Computed values

Ta3Al5 in P4/mmm
functional: PET-OMat-S (machine-learned potential)
enthalpy of formation: -0.2 eV/atom

half-Heusler ZrNiGe in F4̄3m, No. 216
functional: PBEsol
enthalpy of formation: -0.8 eV/atom

rhombohedral ordered Mg₀.₅Zn₀.₅Se in R3m, No. 160
functional: PBEsol
enthalpy of formation: -0.9 eV/atom

tetragonal ordered Ta₀.₅Nb₀.₅B in P4/mmm, No. 123
functional: PET-OMAD-S (machine-learned potential)
enthalpy of formation: -0.6 eV/atom

zinc-blende CdSe in F-43m
functional: PET-OMat-S (machine-learned potential)
enthalpy of formation: -0.6 eV/atom
observed: CdSe (α, P63mc): formation enthalpy -147.1 kJ/mol (298.15 K, third-law evaluation, Knudsen effusion vapour pressure)

cristobalite-type BPO₄
functional: PBEsol
enthalpy of formation: -2.4 eV/atom

rhombohedral ordered Al₀.₅In₀.₅N in R3̄m, No. 166
functional: revPBE
enthalpy of formation: -0.1 eV/atom

tetragonal LaAgPb₂ in P4/nmm, No. 129
functional: r2SCAN
remark: doubtful: it includes the strain energy of another functional's geometry
enthalpy of formation: -0.4 eV/atom

tetragonal HfZrTiN₃ in I4mm, No. 107
functional: PBE
remark: doubtful: it includes the strain energy of another functional's geometry
enthalpy of formation: -1.9 eV/atom

rhombohedral InAlO₃ in R3m, No. 160
functional: PW91
enthalpy of formation: -2.3 eV/atom

rhombohedral W₅Nb₃ in R32, No. 155
functional: PBE
remark: doubtful: it includes the strain energy of another functional's geometry
enthalpy of formation: 0.1 eV/atom

tetragonal HfZr₂NbN₄ in I4̄m2, No. 119
functional: PBEsol
enthalpy of formation: -1.7 eV/atom

trigonal PdCuSn₂ in P3̄m1, No. 164
functional: optB86b-vdW
enthalpy of formation: -0.3 eV/atom

cubic YB₆ in Pm3̄m, No. 221
functional: PET-OMat-S (machine-learned potential)
enthalpy of formation: -0.4 eV/atom

tetragonal GaBP₂ in P4̄m2, No. 115
functional: PET-MAD-S 1.6 (machine-learned potential)
enthalpy of formation: -0.3 eV/atom

tetragonal TiTaC₂ in P4/mmm, No. 123
functional: LDA
remark: doubtful: it includes the strain energy of another functional's geometry
enthalpy of formation: -0.9 eV/atom

CaB6 in Pm-3m
functional: MS2
remark: doubtful: it includes the strain energy of another functional's geometry
enthalpy of formation: -0.4 eV/atom
observed: formation enthalpy -28.6 kcal/mol (298 K)

tetragonal MoZrTiN₃ in I4mm, No. 107
functional: RPBE
remark: doubtful: it includes the strain energy of another functional's geometry
enthalpy of formation: -1.2 eV/atom

tetragonal RhNiAl₂ in P4/mmm, No. 123
functional: r2SCAN
enthalpy of formation: -0.9 eV/atom

cubic Rb₄IF₃ in Pm3̄m, No. 221
functional: r2SCAN+D3(BJ)
remark: doubtful: it includes the strain energy of another functional's geometry
enthalpy of formation: -2.4 eV/atom

Ni3S2 in R32
functional: PET-OMat-S (machine-learned potential)
enthalpy of formation: -0.4 eV/atom
observed: formation enthalpy -200 kJ/mol (298 K, thermochemical tables)

cubic Ta₆SnSb in Pm3̄, No. 200
functional: PET-OMAD-S (machine-learned potential)
enthalpy of formation: -0.1 eV/atom

orthorhombic Sr₂PdO₃ in Immm, No. 71
functional: r2SCAN
enthalpy of formation: -2.3 eV/atom

hexagonal SrGe₂ in P6/mmm, No. 191
functional: r2SCAN+D3(BJ)-ATM
enthalpy of formation: -0.5 eV/atom

trigonal In₂AlP₃ in P3̄m1, No. 164
functional: PET-OMAD-S (machine-learned potential)
enthalpy of formation: -0.1 eV/atom

trigonal ordered SbP₁.₅As₀.₅Al in P3m1, No. 156
functional: LDA
enthalpy of formation: 0.0 eV/atom

HfTi2CN2 in P-3m1
functional: PBEsol
enthalpy of formation: -1.6 eV/atom

hexagonal ScC₂ in P6/mmm, No. 191
functional: PBE
enthalpy of formation: 0.4 eV/atom

tetragonal NbAlC in P4/nmm, No. 129
functional: PBEsol
enthalpy of formation: -0.3 eV/atom

orthorhombic Al₃P₂Sb in Imm2, No. 44
functional: LDA
remark: doubtful: it includes the strain energy of another functional's geometry
enthalpy of formation: -0.4 eV/atom

trigonal PtNiAl₃ in P3m1, No. 156
functional: PET-OMat-S (machine-learned potential)
enthalpy of formation: -0.8 eV/atom

monoclinic SiO₂ in Cc, No. 9
functional: revTPSS
remark: doubtful: it includes the strain energy of another functional's geometry
enthalpy of formation: -2.8 eV/atom
observed: formation enthalpy -907.4 kJ/mol, or -3.135 eV/atom (298.15 K, assessed thermochemical data)